DFT results

- AuLaO4Ti (P4/nmm), under an applied pressure of 9 GPa: GGA-PBEsol volume 12 Å³ per atom
- GeHfRu (P-62m): PET-OMat-S (machine-learned potential) volume 16 Å³ per atom
- AsCo2MgP (Cm): r²SCAN volume 14 Å³ per atom
- F4La2SrTe2 (I4/mmm), +2% [001] uniaxial strain: PET-OMat-S (machine-learned potential) volume 22 Å³ per atom
- WInO4 (P-3m1): GGA-PBEsol volume 18 Å³ per atom
- HgMg2S2Te (P3m1): HSE volume 27 Å³ per atom
- InNi3S2Sn (R-3m), (0001) in-plane biaxial strain of -1.5%: r²SCAN volume 16 Å³ per atom
- Co2Al3 (P-3m1): EAM (force field) volume 15 Å³ per atom
- ordered LaAs0.5Sb0.375P0.125 (I4/mmm), +4.5% [001] uniaxial strain: SOGGA volume 31 Å³ per atom
- NbTe4 (P4/mcc), (100) in-plane biaxial strain of +1.5%: GGA-PBEsol volume 29 Å³ per atom [measured: unstrained NbTe4 (P4/mcc): volume 27.67 Å³/atom (diffraction)]
- AlMnRuZr (F-43m), -0.8% [001] uniaxial strain: GGA-PBEsol volume 15 Å³ per atom
- C6H18AlCl3N2 (Pnma), +1% [100] uniaxial strain: r²SCAN+D3(BJ) volume 10 Å³ per atom [measured: unstrained C6H18AlCl3N2 (Pnma): volume 10.38 Å³/atom (203 K, diffraction)]